DFT results

At the HISS level, LiZn2InSe4 (I-42m) shows a mean atomic volume of 24.1 Å³ per atom. At the PET-OMAD-S (machine-learned potential) level, HfNb2Mo5 (I4/mmm) shows a min. optical phonon freq. at Γ (imag. as negative) of 139.9 cm-1. At the LDA level, CsRbMg2Bi2 (P4mm) (remark: doubtful: it includes the strain energy of another functional's geometry) shows an energy of mixing ΔE_mix (reference states: CsMgBi and RbMgBi, both in space group P4/nmm) of 3.642 meV per atom. At the r2SCAN-L level, rubidium hexachlorostannate (P-3m1) shows an enthalpy of formation of -1.67 eV/atom. When Rb2SnCl6 (Fm-3m) is measured, the formation enthalpy is -1529 kJ/mol (single crystal, 298 K). According to PBEsol, Ca2ScAgO4 (P4/mmm) has an enthalpy of formation of -2.45 eV/atom. At the HSE06 level, Ba2H3Br (P-3m1) shows a mean atomic volume of 21.9 Å³ per atom. Measurements on it find a volume of 21.56 Å³/atom (diffraction). According to SevenNet-0 (machine-learned potential), Al2SSe2 (Cm) (remark: without LO-TO splitting) has a highest Γ-point phonon frequency of 390 cm-1. According to HSE06, tellurium dioxide (Fdd2) (+2% [010] uniaxial strain) has a mean atomic volume of 16.3 Å³ per atom. Measurements on unstrained TeO2 (P41212) find a volume of 14.66 Å³/atom (diffraction).